First-principles data

Compound & Space group & Case & Theory & Cell volume per atom [Å^3/atom] & measured \\
\hline
PbSnO3 & P4mm & - & GGA-PBE & 15 & PbSnO3 (Fd-3m): volume 15.39 Å³/atom (diffraction) \\
Zn3SeTe2 & C222 & - & GGA-PBE & 25 & - \\
SnReS4 & P2/m & at 4 GPa & rev-vdW-DF2 & 19 & - \\
ordered Al$_{0.5}$Ga$_{0.5}$As & Pmc2$_{1}$, orthorhombic & - & PBEsol+D3 & 23 & - \\
ordered CdS$_{0.5}$Se$_{0.5}$ & R-3m, rhombohedral & - & MACE-MPA-0 (machine-learned potential) & 22 & - \\
Cl2 Cu3 P2 Ta1 & Fmm2, orthorhombic & at 3 GPa & GGA-PBE & 20 & - \\
NiAs-type MoN & P63/mmc & -2.4% uniaxial strain along [0001] & DFT-LDA & 10 & unstrained MoN (P63mc): volume 10.01 Å³/atom (diffraction) \\
Co2 Ni1 Ru1 & P4/mmm, tetragonal & - & GGA-PBEsol & 11 & - \\
ordered PbS$_{0.2}$Se$_{0.8}$ & Immm, orthorhombic & +3.6% uniaxial strain along [001] & GFN1-xTB (tight binding) & 26 & - \\
O6 Si1 Sn1 Zn2 & R3, rhombohedral & +3% biaxial strain in the (11-20) plane & rigid-ion Morse (force field) & 10 & - \\
Al3 As1 P2 & P3m1, trigonal & +2.4% biaxial strain in the (0001) plane & revPBE+D3(BJ) & 21 & - \\
NiAs-type PtSb & P63/mmc & - & r²SCAN & 21 & volume 20.20 Å³/atom (diffraction) \\
ordered In$_{0.25}$Al$_{0.75}$Sb & Amm2, orthorhombic & +1% uniaxial strain along [001] & GGA-PBE & 32 & - \\
C1 Ge1 Si2 & P3m1, trigonal & +1.6% uniaxial strain along [11-20] & GFN1-xTB (tight binding) & 17 & - \\
simple cubic bismuth & Pm-3m, cubic & - & SevenNet-0 (machine-learned potential) & 35 & Bi (R-3m): volume 35.38 Å³/atom (diffraction) \\
Ga1 In2 N4 Sc1 & P3m1, trigonal & - & PET-OMAD-S+D3(BJ) (machine-learned potential) & 14 & - \\
Hg2 Pd1 Zn1 & Pmm2, orthorhombic & - & GGA-PBEsol & 17 & - \\
moissanite-6H (silicon carbide) & - & started as P63mc (form 1) & r²SCAN & 10 & volume 10.36 Å³/atom (6-layer polytype, diffraction) \\
low quartz (silica) & - & +1.2% uniaxial strain along [0001] & SevenNet-0+D3(BJ) (machine-learned potential) & 13 & unstrained SiO2 (P3221): volume 12.58 Å³/atom (298 K, diffraction) \\
La2AgZnSb4 & P-4m2 & - & PET-OMAD-S (machine-learned potential) & 25 & - \\
Cs2Ge2Br3I3 & Pmmm & at 1.5 GPa & GGA-PBE & 37 & - \\
ordered AlSe$_{0.75}$S$_{0.25}$ & P3m1, trigonal & - & DFT-LDA & 23 & - \\
WMoCuAl5 & P4/mmm & - & PW91 & 15 & - \\
C4 Ge4 Hf3 Si5 & Pm, monoclinic & - & PET-OMAD-S (machine-learned potential) & 15 & - \\
h-ScN & P63/mmc & - & rSCAN & 13 & ScN (Fm-3m): volume 11.39 Å³/atom (diffraction) \\
C1 O4 Si1 & Fmmm, orthorhombic & at 6 GPa & SevenNet-l3i5+D3(BJ) (machine-learned potential) & 13 & - \\
C1 N1 Nb1 Zr1 & P4/mmm, tetragonal & - & MACE-MPA-0 (machine-learned potential) & 12 & - \\
KLaSn2O6 & Amm2 & - & GGA-PBE & 14 & - \\
cubic perovskite LaCuO$_{3}$ & - & started as Pm-3m & r²SCAN & 11 & LaCuO3 (P4/mmm): volume 11.59 Å³/atom (diffraction) \\
TiBi2AlO6 & R-3 & - & PET-OMat-S (machine-learned potential) & 12 & - \\
Fe1 Ru1 & Pm-3m, cubic & - & GGA-PBEsol & 12 & - \\
alpha-Zr$_{2}$N$_{2}$S & - & +1.2% biaxial strain in the (11-20) plane & GGA-PBEsol & 14 & unstrained Zr2N2S (P-3m1): volume 14.43 Å³/atom (diffraction) \\